Simulation summary

LDA+SOC run on WNi (P4/mmm), biaxially strained by +0.8% in the (001) plane finished: N(E) within ~0.2 eV of E_F = 0.892 states/eV per atom, average Fermi velocity = 4.003 10⁵ m/s
r²SCAN run on CoRuAl2 (Fm-3m) finished: atomic volume = 12.3 A^3/atom
SevenNet-l3i5 (machine-learned potential) run on Tl3As5O9 (P31m) finished: Hill shear modulus = 2.51 GPa, Hill-averaged Young's modulus = 6.23 GPa, C11 = 5.50 GPa, C12 = 0.62 GPa, C13 = 3.10 GPa, C33 = 19.75 GPa
GGA-PBEsol run on dhcp La (P63/mmc), initial space group P63/mmc finished: N(E) within ~0.2 eV of E_F = 1.525 states/eV per atom, total energy with respect to the body-centered cubic phase = -142.9 meV/atom
DFT-LDA run on In2PAs (P-4m2) (remark: without LO-TO splitting) finished: ω_max(Γ) = 305 cm-1
MS2 run on CrN (I4/mmm) finished: largest single-site spin moment (m_max) = 2.552 μ_B; vs lab value: CrN (orthorhombic antiferromagnetic, Pnma): ordered moment = 2.36 μB (for Cr, neutron diffraction)
WC run on Re3B (Cmcm), under an applied pressure of 8 GPa finished: atomic volume = 12.1 A^3/atom; vs lab value: Re3B (Cmcm) at ambient pressure: volume = 12.21 Å³/atom (diffraction)
DFT-LDA run on orthorhombic BaTiO3, biaxially strained by +2.4% in the (001) plane finished: calculated E_g = 2.11 eV; vs lab value: BaTiO3 (P4mm): band gap = 3.3 eV (n-type)
r²SCAN run on HfVS4, isolated sheet finished: vacuum work function = 6.24 eV
GGA-PBE run on rhombohedral GeTe, biaxially strained by -2.4% in the (10-10) plane finished: calculated E_g = 0.24 eV; vs lab value: unstrained GeTe (R3m): optical gap = 0.8 eV (crystalline, approximate absorption edge, probably Burstein-shifted above the true gap)
PBE0@PBE run on BiSbSe2Te, sheet finished: ionization potential (IP) = 6.26 eV
r²SCAN run on NiAg9Al2 (P-3m1), under an applied pressure of 2.5 GPa finished: N(E) within ~0.4 eV of E_F = 0.373 states/eV per atom
GGA-PBE run on BaMnPBi (I4/mmm) finished: magnetic moment per atom = 0.00 μ_B/atom
GGA-PBEsol run on LaYO3 (P-3m1), +3% biaxial strain in the (0001) plane finished: atomic volume = 14.9 A^3/atom
r²SCAN run on KAg2AsO4 (I-42m), [110] axis strained uniaxially by -1.5% finished: calculated minimum direct energy gap = 1.346 eV
SevenNet-0 (machine-learned potential) run on Ni4GeSi3 (Pm) (remark: without LO-TO splitting) finished: ω_max(Γ) = 348 cm-1
GGA-PBEsol run on ordered Mg0.5Cd0.25Zn0.25S (Pm), biaxially strained by +0.75% in the (010) plane finished: lattice parameter along the a axis = 6.925 Å, lattice parameter b = 3.942 Å, lattice constant c = 6.965 Å, volumetric mass density = 3.290 g/cc, ⟨d_NN⟩ = 2.399 Å, minimum first-shell coordination distance d_min of Zn = 2.344 Å
PET-OMat-S (machine-learned potential) run on WSiC2 (P3m1) finished: atomic volume = 11.7 A^3/atom
GGA-PBEsol run on In3AlO6 (R3) (remark: without LO-TO splitting) finished: ω_max(Γ) = 628 cm-1
MACE-MPA-0 (machine-learned potential) run on Sc2TiAlO6 (P4/mmm) finished: atomic volume = 10.7 A^3/atom
GGA-PBEsol run on ordered Ge2.5Si0.5N4 (Pm), [010] axis strained uniaxially by +0.5% finished: lattice parameter along the a axis = 7.964 Å, lattice parameter b = 3.070 Å, lattice constant c = 7.981 Å, volumetric mass density = 4.940 g/cc, ⟨d_NN⟩ = 1.809 Å, minimum first-shell coordination distance d_min of N = 1.738 Å
HSE06@PBE run on PbZnSSe (P3m1) finished: calculated minimum direct energy gap = 1.060 eV
GGA-PBE run on ordered PbZr0.5Ti0.5O3 (R3m) (remark: doubtful) finished: volumetric mass density = 7.777 g/cc, lattice parameter along the a axis = 5.777 Å
PBE+U run on LiEuAs (Pnma) finished: magnetic moment per atom = 2.33 μ_B/atom
DFT-LDA run on SnSb2Te4, isolated sheet finished: ionization potential (IP) = 5.10 eV
DFT-LDA run on NiAs-type AlP, biaxially strained by -0.5% in the (0001) plane finished: atomic volume = 15.5 A^3/atom
DFT-LDA run on GeSb2Te4 (I-4m2) finished: atomic volume = 30.8 A^3/atom
PBE+D3(BJ) run on nevskite (BiSe) (P-3m1) finished: lattice parameter along the a axis = 4.219 Å, lattice constant c = 22.57 Å, volumetric mass density = 8.247 g/cc, ⟨d_NN⟩ = 2.933 Å, minimum first-shell coordination distance d_min of Bi = 2.869 Å, maximum distance from Bi to its first-shell neighbors = 3.402 Å; vs lab value: a = 4.179, c = 23.028 Å (powder X-ray diffraction), density = 8.31 g/cm³ (nevskite)
PBE+D3(BJ) run on VAsBr (P3m1), ε = +2% along [1-100], all other strain components zero finished: calculated E_g = 0.00 eV
SevenNet-l3i5 (machine-learned potential) run on ordered Mg0.5Hg0.5S (R3m) (remark: without LO-TO splitting) finished: ω_max(Γ) = 301 cm-1
DFT-LDA run on Pb3ZrTi2O9 (Pmm2), +2% biaxial strain in the (001) plane finished: calculated E_g = 1.96 eV
revPBE run on WS2, isolated sheet, strained +1% along both in-plane axes (remark: without LO-TO splitting) finished: ω_max(Γ) = 417 cm-1